We ran PBEsol on rhombohedral La₃ScO₆ in R3, rhombohedral and found that its crystal density is 6.031 g/cm3, its average nearest-neighbor distance is 2.206 Å, its lattice parameter a is 5.977 Å, its c lattice constant is 14.89 Å and its average distance from the La site to its 6 nearest neighbors is 2.427 Å.
We ran HSE06@PBE on SnGeO4 in I41md and found that its calculated Eg^dir is 2.453 eV.
When Zn2SSe in P-4m2 (-1.2% uniaxial strain along [001]) is calculated with PBE0@PBE, the calculated Eg^dir is 3.292 eV.
When In2GaAs3 in I-4m2 (+3% biaxial strain in the (001) plane) is calculated with PBEsol, the out-of-plane strain ε⊥ for the (001) orientation is -3.292 %.
When rhombohedral Cd₄Zn₃SeTe₆ in R3m, rhombohedral is calculated with PBE, the V/N is 32.5 A^3/atom.
When monoclinic In₃GaAl₂Sb₆ in Cm, monoclinic (-0.8% (100) biaxial strain) is calculated with PET-OMAD-S+D3(BJ) (machine-learned potential), the strain energy per atom is 1.142 meV atom⁻¹ and the avg. in-plane stress (+ = tension) is -0.763 GPa.
We ran LDA on cubic GeTe in F4̄3m, cubic and found that its V/N is 35.7 A^3/atom. In the lab, GeTe (Fm-3m) shows a volume of 26.81 Å³/atom (diffraction).
We ran GW (G0W0 from PBE) on hexagonal WS₂ in P6₃/mmc, hexagonal (-3% (0001) biaxial strain) and found that its calculated Eg^dir is 2.709 eV. In experiments on WS2 (P63/mmc), the smallest direct gap is 1.97 eV (roughly, as the A exciton's energy, at an unstated temperature, by spectroscopic ellipsometry, on exfoliated multilayer flakes).
When trigonal ordered W₀.₅Mo₀.₅Se₀.₅S₀.₅Te in P3m1, trigonal (uniaxial strain ε = +0.8% along [112̄0]) is calculated with rev-vdW-DF2, the V/N is 22.1 A^3/atom.
We ran PBEsol on brezinaite (Cr₃S₄) in C2/m, monoclinic (remark: not the ground state) and found that its density of states within about 0.2 eV of the Fermi energy is 0.402 states/eV per atom, its spin polarization near EF is 12.46 % and its highest spin moment of any atom is 3.147 Bohr magnetons. When it is measured, the ordered moment is 2.3 μB (monoclinic, for Cr, neutron diffraction).
When monoclinic Ta₂TiVC₄ in C2/m, monoclinic (uniaxial strain ∥ [010]: +2.4%, transverse dimensions constant) is calculated with PET-OMAD-S (machine-learned potential), the strain energy per atom is 8.408 meV atom⁻¹ and the stress along the uniaxial loading direction (positive for tension) is 10.96 GPa.
When tetragonal CoPt₂Ni₃Si₆ in P4mm, tetragonal is calculated with r2SCAN, the density of states within about 0.4 eV of the Fermi energy is 0.250 states/eV per atom.
When trigonal NbMoS₃Se in P3m1, trigonal (under 1.5 GPa) is calculated with PBE+D3(BJ), the density of states within about 0.4 eV of the Fermi energy is 0.362 states/eV per atom.
When tetragonal SrPbHf₂O₆ in P4/mmm, tetragonal (keeping the SrPbTi₂O₆ lattice) is calculated with HSEsol, the calculated Eg^dir is 4.953 eV.
When KSrI3 in P4/mbm is calculated with PBE, the crystal density is 3.381 g/cm3, the average nearest-neighbor distance is 3.367 Å, the lattice parameter a is 8.791 Å, the c lattice constant is 6.450 Å and the average distance from the I site to its 2 nearest neighbors is 3.260 Å.
When monoclinic Sn₃Si₂C₃ in Pm, monoclinic is calculated with PBE+D3 (remark: doubtful: it includes the strain energy of another functional's geometry), the enthalpy of formation is 0.59 eV atom⁻¹.
When trigonal ordered Sc₀.₂₅In₀.₅Ga₀.₂₅N in P3m1, trigonal is calculated with r2SCAN, the calculated energy band gap is 0.98 eV.
When α-NaCoO₂ is calculated with MACE-MPA-0+D3(BJ) (machine-learned potential), the compression modulus is 107 GPa.
We ran r2SCAN on cubic Hf₄CN₃ in Pm3̄m, cubic (under 7.5 GPa) and found that its density of states within about 0.2 eV of the Fermi energy is 0.245 states/eV per atom, its isotropic shear modulus μ (Hill approximation) is 200.6 GPa, its Young's modulus E in the Hill approximation is 493.6 GPa, its elastic constant C11 is 661.8 GPa, its elastic constant C12 is 127.3 GPa and its elastic constant C44 is 165.3 GPa.
We ran MACE-MPA-0 (machine-learned potential) on rhombohedral ordered In₀.₅Al₁.₅O₃ in R3, rhombohedral and found that its isotropic shear modulus μ (Hill approximation) is 109.0 GPa, its Young's modulus E in the Hill approximation is 277.2 GPa, its elastic constant C11 is 382.7 GPa, its elastic constant C12 is 153.4 GPa, its elastic constant C13 is 105.3 GPa and its elastic constant C33 is 338.7 GPa.
When tetragonal ordered GeZr₀.₅Ti₀.₅O₃ in I4mm, tetragonal is calculated with PBEsol, the lowest zone-centre optic mode frequency (negative when imaginary) is -185.9 cm^-1, the relative permittivity εr (electronic contribution, averaged over directions) is 6.085, the static refractive index n(0) averaged over directions is 2.467 and the linear birefringence (e-ray index minus o-ray index) is -0.046.
We ran HSE06@PBE on orthorhombic SiO₂ in Ima2, orthorhombic and found that its calculated Eg^dir is 7.718 eV. Experiment gives SiO2 (P42/mnm) an optical gap of 8.75 eV (single crystal, 290 K, optical absorption threshold).
When body-centered cubic Ag is calculated with optB88-vdW, the density of states within about 0.2 eV of the Fermi energy is 0.280 states/eV per atom, the Fermi-surface average of vF is 14.19 10⁵ m/s and the energy relative to the R3̄m phase is 24.96 meV atom⁻¹.
When tetragonal HCrO₂ in I4/m, tetragonal is calculated with LDA, the V/N is 9.2 A^3/atom. Measurements on HCrO2 (Pmn21) find a volume of 7.82 Å³/atom (diffraction).